First-principles data

PBE+D3(BJ) run on AgH4GaO4 (space group P2/m), at 1 GPa finished: calculated Eg^dir = 1.101 eV
EAM (force field) run on Fe2PtNi (space group Cmmm), -1.5% biaxial strain in the (010) plane finished: ΔE vs. the undeformed cell = 1.926 meV/atom, mean biaxial stress (tension positive) = -1.889 GPa
PBE run on BaCoOSe (space group Cmcm) finished: E_form = -1.38 eV/atom
PBEsol run on SnS2, sheet finished: CBM effective mass = 0.37 mₑ
LDA run on Sn5Ge7 (space group C2) (remark: doubtful: it includes the strain energy of another functional's geometry) finished: E_form = 0.12 eV/atom
GW (G₀W₀@PBE) run on half-Heusler ZnLiP, +0.5% [001] uniaxial strain finished: calculated Eg^dir = 2.450 eV
PET-OMAD-S (machine-learned potential) run on VHfN2 (space group R-3m) finished: volume per atom = 10.0 A^3/atom
PBEsol run on V2RuCoSi2 (space group R-3m), -1% biaxial strain in the (0001) plane finished: unit cell dimension a = 3.732 Å, lattice parameter c = 21.08 Å, volumetric mass density = 6.232 g/cm³, mean nearest-neighbour (NN) spacing = 2.380 Å, smallest first-neighbour distance of ruthenium = 2.427 Å, maximum first-shell Ru–neighbour separation r_max = 2.566 Å
LDA run on NiZr6Te2 (space group P-62m), -2.4% (10-10) biaxial strain finished: N(E) within ~0.2 eV of EF = 0.640 states/eV per atom, ΔE vs. the undeformed cell = 17.85 meV/atom, mean biaxial stress (tension positive) = -6.020 GPa
PBE run on VTi2HfO8 (space group Pmmm), +2% [001] uniaxial strain finished: volume per atom = 11.2 A^3/atom
PBE+D3(BJ) run on PbTiBr6 (space group R3) finished: volumetric mass density = 4.800 g/cm³, mean nearest-neighbour (NN) spacing = 2.581 Å, unit cell dimension a = 7.051 Å, lattice parameter c = 17.70 Å, first-shell ⟨d⟩ at the Br site = 2.527 Å
PET-OMAD-S (machine-learned potential) run on NbTaC2 (space group P-6m2), pressure: 5 GPa (remark: without LO-TO splitting) finished: highest optical phonon frequency at Γ = 672 1/cm
PBEsol run on NbSSe, freestanding sheet finished: E_form = -0.99 eV/atom
PBEsol run on Fe2NF (space group R3m) finished: calculated Eg = 0.00 eV
LDA run on ZrAl2SrO6 (space group I-42m) finished: E_form = -3.56 eV/atom
MACE-MPA-0 (machine-learned potential) run on BiSbS3, freestanding sheet (remark: without LO-TO splitting) finished: highest optical phonon frequency at Γ = 307 1/cm
EAM (force field) run on AuPt (space group R-3m) finished: volume per atom = 16.0 A^3/atom
PBE run on CdBe3O4 (space group I-42m), keeping the Be3ZnO4 lattice finished: incompressibility = 242 GPa
LDA run on Al2SeS (space group R3m) finished: E_form = -0.81 eV/atom
PBE+D3(BJ) run on MgK2H4 (space group I4/mmm), +3.6% biaxial (001) strain at constant perpendicular cell length finished: ΔE vs. the undeformed cell = 7.225 meV/atom, mean biaxial stress (tension positive) = 1.921 GPa
PET-OMAD-S (machine-learned potential) run on Pt2Ir2GeSi3 (space group Pm), +2% [100] uniaxial strain finished: ΔE vs. the undeformed cell = 4.569 meV/atom, axial stress under uniaxial loading (tensile positive) = 4.694 GPa
optB88-vdW run on WTaS3Se (space group P3m1) finished: N(E) within ~0.2 eV of EF = 0.426 states/eV per atom
Tersoff (force field) run on Ge7Si (space group P3m1), -0.5% biaxial strain in the (0001) plane finished: ΔE vs. the undeformed cell = 0.647 meV/atom, mean biaxial stress (tension positive) = -0.948 GPa
PBE run on Fe4SrSb12 (space group Im-3) finished: unit cell dimension a = 9.219 Å [experiment: a = 9.178 Å (filled skutterudite)]
PBEsol run on NbVO4 (space group Cmmm), +1% (001) biaxial strain finished: maximum first-shell Nb–neighbour separation r_max = 2.003 Å, relative change in the (001) interplanar spacing = -0.839 %
vdW-DF run on TaHfC2 (space group P-4m2) finished: volume per atom = 15.3 A^3/atom
SevenNet-l3i5 (machine-learned potential) run on NaLiTa2O6 (space group R3) finished: volume per atom = 11.7 A^3/atom
rSCAN run on 4H-ZnS, -2.25% (0001) biaxial strain finished: volume per atom = 18.9 A^3/atom [experiment: unstrained ZnS (4-layer polytype, P63mc): volume = 19.81 Å³/atom (diffraction)]
PET-OMAD-S+D3(BJ) (machine-learned potential) run on In4SbAs2P (space group P-42m) (remark: without LO-TO splitting) finished: highest optical phonon frequency at Γ = 301 1/cm
PBE run on Bi2SrO4, freestanding sheet, biaxial in-plane strain ε = -0.75% finished: electron affinity (EA) = 1.94 eV
PBEsol run on AlGaIn2As4 (space group Pmm2), +3.6% biaxial (010) strain at constant perpendicular cell length finished: ΔE vs. the undeformed cell = 26.87 meV/atom, mean biaxial stress (tension positive) = 4.445 GPa
SevenNet-l3i5 (machine-learned potential) run on Sn2ScTaO6 (space group Fm-3m) (remark: without LO-TO splitting) finished: highest optical phonon frequency at Γ = 826 1/cm